cubic perovskite BaRuO3: theory against experiment

Net moment: calculated: HSEsol 0.431 μB/atom; rSCAN 0.461 μB/atom; DFT-PBEsol 0.288 μB/atom; DFT (LDA) 0.207 μB/atom; HSE03 0.444 μB/atom; DFT-PBE 0.416 μB/atom; optB88-vdW 0.261 μB/atom; LAK 0.524 μB/atom; AM05 0.215 μB/atom; DFT-r2SCAN 0.448 μB/atom; MS-B86bl 0.405 μB/atom; LDA+SOC 0.226 μB/atom; PBE+rVV10L 0.326 μB/atom; DFT-HSE06 0.4 μB/atom | measured: 0.16 μB (saturation moment per atom, 3C cubic perovskite)
Curie temperature: calculated: DFT-r2SCAN 403 K | measured: 60 K (cubic perovskite, synthesised at 18 GPa)
Lattice constant a: calculated: DFT-r2SCAN 4.025 Å; DFT-PBEsol 3.975 Å; DFT-PBE 4.044 Å | measured: 4.006 Å (powder X-ray diffraction)